Calculated properties

| Crystal | Symmetry | Case | Method | Remark | Result | experiment |
|---|---|---|---|---|---|---|
| tetragonal double perovskite Sr$_{2}$ZnWO$_{6}$ | - | - | r²SCAN | - | dimensionless Fröhlich parameter α (electrons) 4.15; large electron polaron binding energy 293.1 meV; dimensionless Fröhlich parameter α (holes) 3.30; large-polaron binding energy E$_{p}$ (holes) 230.9 meV; high-frequency dielectric constant ε$_{∞}$ used in the polaron model 4.40; zero-frequency permittivity ε(0) used in polaron modelling 28.5 | - |
| DyBi$_{2}$O$_{4}$I | P4/mmm | - | HSE | 4f levels left out | calculated minimum vertical gap between the valence and conduction bands 2.66 eV | - |
| LiMgCd$_{2}$ | I4/mmm | - | r²SCAN | - | spectral width of the hyperbolic region 0.00 eV; L* 95; smallest principal plasma frequency ħω_p 7.58 eV | - |
| LiAlH$_{4}$ | I4$_{1}$/a | - | r2SCAN+rVV10 | - | net spin moment 0.00 μB per atom | - |
| NaScS$_{2}$ | R$\bar{3}$m | temperature: 300, bands: hse06, doping: 18 | Boltzmann transport with scattering in proportion to the density of states (r2SCAN's bands fitted to HSE06's, without spin-orbit coupling) | - | thermopower at 300 K for electron doping of 10¹⁸ cm⁻³ (scattering rate ∝ DOS) -513 μV/K; S (p = 10¹⁸ cm⁻³, T = 300 K, τ⁻¹ ∝ DOS) 499 μV/K | - |
| ThHf2 | P6/mmm | - | r²SCAN | - | heat of formation 0.19 eV/atom | - |
| orthorhombic Sr$_{2}$Ge | Pnma | - | r2SCAN+rVV10, averaged at 300 K | - | avg. m$_{h}$* 0.621 m0 | - |
| 1T-PdSe$_{2}$ | P$\bar{3}$m1 | wavelength: 633, thickness: 10 | r²SCAN | - | smallest principal plasma frequency ħω_p 4.69 eV; R(633 nm) 70 %; −ε$_{1}$/ε$_{2}$ at 633 nm 0.42; L* 89; a* -1; CIELAB b* 0.00 | - |
| CaZrHg6 | Fm-3m | - | r²SCAN | - | V/N 22.7 A^3/atom | - |
| Cs2W3O9(TeO3) | P63 | element: Te | r2SCAN, harmonic | - | RMS displacement of Te along one axis at 298 K (r2SCAN) 0.093 angstrom | - |
| ThCr2Si2-type BaZn$_{2}$P$_{2}$ | - | - | HSE | - | calculated minimum vertical gap between the valence and conduction bands 0.93 eV | - |
| TiTcRuSb | P4$_{2}$/mmc | - | r2SCAN+rVV10 | - | V/N 15.3 A^3/atom | - |
| BiSeBr | Pnma | - | r²SCAN | - | optical dielectric constant 7.72 | - |
| SrY$_{3}$Bi$_{4}$ | Pm$\bar{3}$m | - | r²SCAN | - | net spin moment 0.00 μB per atom | - |
| ThRuC | P4$_{2}$/mmc | - | the learned potential PET-MAD, at its own relaxed structure and not DFT's | - | volume V after geometry optimisation with a machine-learned force field 17.58 A^3/atom; MLIP formation energy (MLIP-relaxed structures) -0.314 eV/atom; machine-learned force field energy above the hull of competing phases at MLFF-optimised geometries 134 meV per atom | - |
| GaH$_{2}$Br$_{5}$ | P1 | - | HSE06 with spin-orbit coupling | - | fraction of the CBM spin texture along a single axis (HSE06) 95 %; HSE06 spin splitting at the conduction band minimum 0.000 meV; bandgap calculated using HSE06 with SOC 4.61 eV; HSE06 share of the spin texture along one axis near the VBM 74 %; spin splitting at the top of the valence band with the HSE06 hybrid functional 3 meV; HSE06 Rashba coefficient α$_{R}$ at the CBM 0.06 eV Å | - |
| InTaOF$_{4}$ | C2 | - | r2SCAN+rVV10 | - | ρ$_{calc}$ 5.90 g cm⁻³; E$_{hull}$ (compound itself excluded from the hull) 25 meV per atom; crystal binding energy relative to isolated atoms 5.46 eV/atom | - |
| B2 RbH | - | - | HSE | - | V/N 23.2 A^3/atom | RbH (Fm-3m): volume 27.50 Å³/atom (diffraction) |
| SrAg$_{4}$Cd$_{2}$ | P4$_{2}$/mnm | - | r²SCAN | - | V/N 22.0 A^3/atom | - |
| LiInI | C2/m | - | r2SCAN+rVV10 | - | ρ$_{calc}$ 4.82 g cm⁻³; E$_{hull}$ (compound itself excluded from the hull) 92 meV per atom; crystal binding energy relative to isolated atoms 2.73 eV/atom; Fermi-level density of states 0.18 per eV per atom | - |
| Rb3MoN3 | C2/m | - | HSE | - | calculated minimum vertical gap between the valence and conduction bands 2.36 eV | - |
| Cu2NiMnO6 | R3 | - | HSE | - | site magnetic moment (max.) 2.54 μB; magnetic polarization J 0.12 T | - |
| Li4CeSn2 | R-3m | temperature: 300, doping: 20 | DFT-LDA | - | dual-sign Seebeck coefficient at 300 K -237 μV/K | - |
| CaTc2Si2C | P4/mmm | - | GGA-PBE | - | ρ$_{calc}$ 5.55 g cm⁻³; E$_{hull}$ (compound itself excluded from the hull) 31 meV per atom; crystal binding energy relative to isolated atoms 5.80 eV/atom; Fermi-level density of states 0.45 per eV per atom | - |